First-principles data

Crystal & Symmetry & System & Theory & Remark & Result & observed \\
\hline
CdHgMgTe3(010) surface & No. 8 & film thickness 4.6 Å & DFT-r2SCAN & - & VBM depth below vacuum 5.68 eV & - \\
Fe2O14P4Pb & No. 2 & - & mBEEF & not the ground state & maximum local spin moment 4.236 Bohr magnetons & - \\
GeNiPd & No. 129 & - & DFT (LDA) & - & D(E) averaged from about 0.4 eV below to about 0.4 eV above EF 0.224 states/eV per atom & - \\
Al3Ca2Pt & No. 166 & neutral Ca on the Al site (Ca(Al)), 24 atoms per supercell, pure elements as reference & DFT-HSE06 & doubtful: it includes the strain energy of another functional's geometry & energy of formation 2.02 eV & - \\
Co3Cu(110) surface & No. 123 & film thickness 8.7 Å & MS-B86bl & - & D(E) averaged from about 0.2 eV below to about 0.2 eV above EF 0.783 states/eV per atom; DOS spin polarization near EF -57.48 %; maximum local spin moment 1.937 Bohr magnetons & - \\
Rb3MgH5 & I4/mcm & Sb substituting for Mg, 1 in 4 & DFT-HSE06 & - & calculated largest energy gap near the Fermi level 1.425 eV; calculated highest occupied to lowest unoccupied eigenvalue gap 1.425 eV; total spin moment ms of the cell 1 Bohr magnetons; maximum local spin moment 0.339 Bohr magnetons & - \\
Ag2GeS3 & No. 36 & Ga substituting for Ge (Ga(Ge)), substitution level 1/6 & SevenNet-l3i5 (machine-learned potential) & - & substitution energy E_sub -0.60 eV & - \\
Ga6ScY2(10-10) surface & No. 191 & film thickness 6.3 Å & DFT-r2SCAN & doubtful: it includes the strain energy of another functional's geometry & surface energy per unit area 1.23 J m⁻² & - \\
CoFe2Ni3 & No. 65 & - & DFT-PBEsol & - & D(E) averaged from about 0.4 eV below to about 0.4 eV above EF 0.829 states/eV per atom; DOS spin polarization near EF -48.81 %; maximum local spin moment 2.693 Bohr magnetons & - \\
In6O12Te & No. 148 & - & DFT-r2SCAN & - & onset energy of strong light absorption (abs. coeff. 10/μm) 3.680 eV; reflectance R at λ = 589 nm 13.18 %; refractive index at 589 nm 2.140; imaginary refractive index (589 nm) 0.012; refractive index at 193 nm 2.147; imaginary refractive index (193 nm) 0.569 & - \\
Ca11Sr & No. 123 & Y substituting for Ca (Y(Ca)) (site 3 of 5), substitution level 1/22 & DFT-r2SCAN & - & substitution energy E_sub 0.49 eV & - \\
Co6Pd & I4/mmm & - & MEAM (force field) & without LO-TO splitting & top zone-centre optical mode 297 cm⁻¹ & - \\
AgCs2NbS4 & No. 70 & - & DFT-r2SCAN & - & V/N 33.2 Å3/atom & volume 32.21 Å³/atom (diffraction) \\
CInNbTa(11-20) surface & No. 187 & film thickness 4.7 Å & r2SCAN+SOC & doubtful: it includes the strain energy of another functional's geometry & surface energy per unit area 2.26 J m⁻² & - \\
Co7Ge & No. 25 & neutral Co on the Ge site (Co(Ge)), periodic cell with 32 atoms & DFT-r2SCAN & - & D(E) averaged from about 0.4 eV below to about 0.4 eV above EF 0.815 states/eV per atom; DOS spin polarization near EF -64.30 %; total spin moment ms of the cell 49.93 Bohr magnetons; maximum local spin moment 1.892 Bohr magnetons & - \\
Al4AsInP4(11-20) surface & No. 160 & film thickness 7.9 Å & DFT-r2SCAN & - & VBM depth below vacuum 5.83 eV & - \\
1T-hafnium(IV) telluride & - & Pb substituting for Hf (Pb(Hf)), substitution level 1/9 & r2SCAN+D3(BJ) & - & substitution energy E_sub 3.10 eV & - \\
Ge2IrMo2Ni(001) surface & No. 115 & film thickness 6.3 Å & MACE-MPA-0 (machine-learned potential) & - & surface energy per unit area 1.73 J m⁻² & - \\
RhPd12Ag3 & P4/mmm & neutral Pd vacancy (site 3 of 5), 32-atom cell & DFT-PBEsol & - & D(E) averaged from about 0.4 eV below to about 0.4 eV above EF 1.278 states/eV per atom; total spin moment ms of the cell 0.000 Bohr magnetons; maximum local spin moment 0.000 Bohr magnetons & - \\
Ag5SeTe2(110) surface & No. 15 & film thickness 8.7 Å & DFT-PBEsol & - & calculated E_gap 0.00 eV & - \\
Ni5Ti & No. 65 & - & DFT-PBEsol & - & V/N 11.0 Å3/atom & - \\
Al6As3Ga2N4Sb & No. 8 & - & DFT-r2SCAN & - & D(E) averaged from about 0.4 eV below to about 0.4 eV above EF 0.201 states/eV per atom & - \\
CrRu5 & P-62m & - & DFT-PBEsol & - & D(E) averaged from about 0.4 eV below to about 0.4 eV above EF 0.912 states/eV per atom & - \\
FePdAl2 & P4/mmm & - & SevenNet-l3i5 (machine-learned potential) & - & elastic tensor component C44 94.55 GPa; Poisson's ratio νH in the Hill approximation 0.348; longitudinal wave velocity of the polycrystalline aggregate 6.918 km/s; vt (polycrystal) 3.344 km/s; ΘD (elastic) 476.3 K & - \\
La2Mg2NSb2(100) surface & No. 139 & film thickness 9.1 Å & vdW-DF3-opt2 & - & D(E) averaged from about 0.2 eV below to about 0.2 eV above EF 0.349 states/eV per atom & - \\
N7Nb4Ta3 & No. 156 & Bi substituting for Ta (Bi(Ta)) (site 3 of 3), doped with 16.7% bismuth & HISS & - & calculated highest occupied to lowest unoccupied eigenvalue gap 0.000 eV & - \\
GeMn2S4 & No. 227 & neutral S vacancy (V(S)), periodic cell with 28 atoms & HSE12s & - & total spin moment ms of the cell 39.89 Bohr magnetons; maximum local spin moment 4.564 Bohr magnetons & - \\
BaCaO10Ru3 & No. 8 & - & DFT-PBEsol & doubtful & formation energy -1.59 eV atom⁻¹ & - \\
Ba2AuSi & R3m & neutral Ba vacancy (site 2 of 2), 28-atom cell & r2SCAN+SOC & - & D(E) averaged from about 0.4 eV below to about 0.4 eV above EF 0.613 states/eV per atom & - \\
ScCrO4 & Cmcm & V substituting for Cr, 1 in 6 & r2SCAN+rVV10 & - & D(E) averaged from about 0.4 eV below to about 0.4 eV above EF 0.266 states/eV per atom; DOS spin polarization near EF 99.95 %; total spin moment ms of the cell 5 Bohr magnetons; maximum local spin moment 0.847 Bohr magnetons & - \\
Co2Ni2Ru3(010) surface & No. 8 & film thickness 3.9 Å & HISS & doubtful: the run may have ended in a false, metastable or unconverged electronic or spin state & D(E) averaged from about 0.2 eV below to about 0.2 eV above EF 0.198 states/eV per atom; DOS spin polarization near EF -6.10 %; maximum local spin moment 2.436 Bohr magnetons & - \\
CsS2Sc(11-20) surface & No. 160 & film thickness 5.7 Å & DFT-r2SCAN & - & surface energy per unit area 0.52 J m⁻² & - \\